Calculated properties

Experiment gives PtS2 (P-3m1) a band gap of 0.95 eV (layer-type structure). Calculations on platinum disulfide (Pnnm) with revPBE yield a calculated Eg of 0.00 eV. Calculations on ordered In0.75Ga0.25Te0.25Se0.75 (P3m1) with PBE+D3(BJ) yield a calculated highest occupied to lowest unoccupied eigenvalue gap of 0.146 eV and a calculated widest DOS gap near the Fermi level EF of 0.206 eV. With MACE-MPA-0 (machine-learned potential), we obtain for ordered Co2Hf0.5Zr0.5SiGe (Amm2) a GH of 80.35 GPa, a Hill-averaged Young's modulus of 208.5 GPa, a highest phonon frequency at q = 0 for the cell used in the calculation of 407.6 cm-1 and an energy of mixing ΔE_mix (reference states: Co4HfZrSi4 and Co4HfZrGe4, both in space group Cmmm) of 0.99 meV atom⁻¹. With DFT (PBEsol), we obtain for Bi on the Sb site in skutterudite iron triantimonide (substituted fraction x = 1/24) (remark: doubtful: it includes the strain energy of another functional's geometry) a substitutional energy of 0.39 eV. Calculations on the (110) HfTi2N3 surface (I4/mmm) (thickness t = 6.5 Å) with AM05 yield a calculated Eg of 0.00 eV. With DFT (PBEsol), we obtain for the (11-20) Bi3Se2S surface (P-3m1) (thickness t = 9.0 Å) a γ_surf of 0.42 J m-2. With DFT (PBEsol), we obtain for the (100) indium bismuthide surface (P4/nmm) (thickness t = 7.3 Å) an average nearest-neighbor distance of 3.187 Å, a film thickness measured between the outermost atomic centers of 4.787 Å and a shortest nearest-neighbor distance of 3.127 Å. Calculations on the (110) surface of TaRe2 (I4/mmm) (4.5 Å film) with DFT (PBE) yield a work function of 4.71 eV. With DFT (PBEsol), we obtain for the (110) face-centered cubic lithium metal surface (thickness t = 7.6 Å) an average nearest-neighbor distance of 3.040 Å, a film thickness measured between the outermost atomic centers of 6.125 Å and a shortest nearest-neighbor distance of 3.013 Å. With MACE-MPA-0 (machine-learned potential), we obtain for HfSn2GeO8 (Pmmm) a volume per atom of 12.0 Å³/atom. With DFT (PBEsol), we obtain for Fe on the Cu site in CuCr2Se4 (I41/amd) (substituted fraction x = 1/4) a spin polarization ratio near the Fermi energy of 30.09 %, a net spin magnetisation per cell of 24.7 μB and a largest atomic spin magnetic moment of 2.838 μB. Experimentally, BN (hexagonal (layered), P63/mmc) has a smallest direct gap of 6.42 eV (film, 300 K, photocurrent excitation spectroscopy). Calculations on the (110) boron nitride surface (F-43m) (thickness t = 12.8 Å) with PBE0@PBE yield a calculated minimum direct energy gap of 5.279 eV. Calculations on In on the Zn site (site 2 of 2) in BeZn2S3 (P3m1) (25% In doping) with DFT-LDA (remark: doubtful) yield a net spin magnetisation per cell of 0.125 μB and a largest atomic spin magnetic moment of 0.024 μB. Calculations on HfVS4 (P2/m) with PBE+D3(BJ) yield a volume per atom of 18.8 Å³/atom. With GLLB-SC, we obtain for a nanosheet of SnPtS2Se2 (P2/m) (1L) a calculated minimum direct energy gap of 1.677 eV. Calculations on a neutral N vacancy (site 1 of 3) in Sc3InN4 (Fmmm) (32-atom cell, from the pure elements) with PET-OMat-S (machine-learned potential) yield a defect formation enthalpy ΔHf of 2.16 eV. With DFT-LDA, we obtain for MnFeTe2 (P-3m1) an average electron speed at the Fermi level of 2.923 10⁵ m/s and a largest atomic spin magnetic moment of 3.987 μB. With r2SCAN meta-GGA, we obtain for the (100) silver thiophosphate surface (Pmn21) (thickness t = 7.5 Å) an average nearest-neighbor distance of 2.202 Å, a film thickness measured between the outermost atomic centers of 7.180 Å and a shortest nearest-neighbor distance of 2.012 Å. Calculations on ordered Mg0.25Cd0.5Zn0.25S (Amm2) with DFT (PBEsol) yield a me* of 0.18 mₑ. With DFT (PBEsol), we obtain for Cl on the S site (site 2 of 5) in ordered Hg0.2Mg0.8S (Cm) (substituted fraction x = 1/15) (remark: doubtful: the moment doesn't fit the electron count, so bands are partly filled on this k-mesh) a net spin magnetisation per cell of 0.556 μB and a largest atomic spin magnetic moment of 0.054 μB. Calculations on VPt3Se8 (P-3m1) with PBE+D3(BJ) yield a density of states N(E) averaged over approximately EF ± 0.4 eV of 0.383 states/eV per atom, a spin polarization ratio near the Fermi energy of 42.67 % and a largest atomic spin magnetic moment of 1.579 μB. With MACE-MPA-0 (machine-learned potential), we obtain for a neutral vacancy on the P sublattice in Cd2PI (P3m1) (relative to the pure elements, supercell of 36 atoms) a defect formation enthalpy ΔHf of 0.11 eV. With DFT (PBEsol), we obtain for ordered In0.4Ga0.2Al0.4As (R3m) a GH of 33.64 GPa, a Hill-averaged Young's modulus of 85.87 GPa, an elastic stiffness constant C11 of 113.9 GPa, an elastic stiffness constant C12 of 40.59 GPa, an elastic stiffness constant C13 of 34.90 GPa and an elastic stiffness constant C33 of 127.0 GPa. Calculations on a neutral Cd antisite on the Mg site (site 2 of 3) in Mg5CdO6 (C2/m) (relative to the pure elements, supercell of 36 atoms) with LAK (remark: doubtful: it includes the strain energy of another functional's geometry) yield a defect formation enthalpy ΔHf of 3.74 eV. With r2SCAN meta-GGA, we obtain for Hf4Zr2C3N3 (Cm) an a-axis length of 16.93 Å, a b-axis lattice constant of 3.260 Å and a cell length c of 5.649 Å. With DFT-LDA, we obtain for ordered CdTe0.25Se0.75 (P-43m) a calculated Eg of 0.35 eV. With PET-OMat-S (machine-learned potential), we obtain for the (001) Ag2CuAl2 surface (C2/m) (thickness t = 4.6 Å) a γ_surf of 0.98 J m-2. Calculations on the (100) B19 TiPt surface (thickness t = 9.1 Å) with DFT (PBEsol) yield an average nearest-neighbor distance of 2.672 Å, a film thickness measured between the outermost atomic centers of 7.255 Å and a shortest nearest-neighbor distance of 2.622 Å. Calculations on a neutral vacancy on the O sublattice (site 1 of 4) in ordered Mg0.25Zn0.75O (Pm) (relative to the pure elements, supercell of 32 atoms) with MACE-MPA-0 (machine-learned potential) yield a defect formation enthalpy ΔHf of 4.32 eV. Calculations on a neutral vacancy on the P sublattice in a sheet of FePTe3 (supercell size: 30 atoms) with DFT (PBE) (remark: doubtful: the moment doesn't fit the electron count, so bands are partly filled on this k-mesh) yield a net spin magnetisation per cell of 3.231 μB and a largest atomic spin magnetic moment of 0.606 μB. Calculations on the (100) WPtPd surface (Imm2) (thickness t = 5.5 Å) with DFT (PBEsol) yield a γ_surf of 2.52 J m-2. Calculations on TiVSnS6 (Cm) with PBE+D3(BJ) yield a formation energy per atom of -0.91 eV atom⁻¹.